Relaxed structures from a DFT study of SiGe (F-43m) with O on 6.25% of the Ge sites (1.5×10²¹ cm⁻³); ordered alloy, periodic array of neutral dopants, at the undoped r2SCAN lattice

They can include metastable forms, forms that only their symmetry keeps from distorting, and reference structures, such as a clean host or a free molecule. Many lattices were held, and may come from another functional.

A doped cell (Ge15Si16O), relaxed in r2SCAN on the undoped crystal's lattice:
{"group": "Fmm2", "cell": {"a": 15.689, "b": 15.689, "c": 11.094}, "sites": [["Ge", "4a", 0, 0, 0.4998], ["Ge", "8b", 0.25, 0.25, 0.001], ["Ge", "8c", 0, 0.2309, 0.9973], ["Ge", "8d", 0.2312, 0, 0.0005], ["Ge", "16e", 0.1241, 0.1236, 0.7424], ["Ge", "16e", 0.1255, 0.1268, 0.2587], ["O", "4a", 0, 0, 0.1059], ["Si", "8c", 0, 0.0979, 0.8638], ["Si", "8c", 0, 0.134, 0.3822], ["Si", "8d", 0.1042, 0, 0.1426], ["Si", "8d", 0.1346, 0, 0.6162], ["Si", "16e", 0.1236, 0.2467, 0.1245], ["Si", "16e", 0.2451, 0.1248, 0.8752]]}
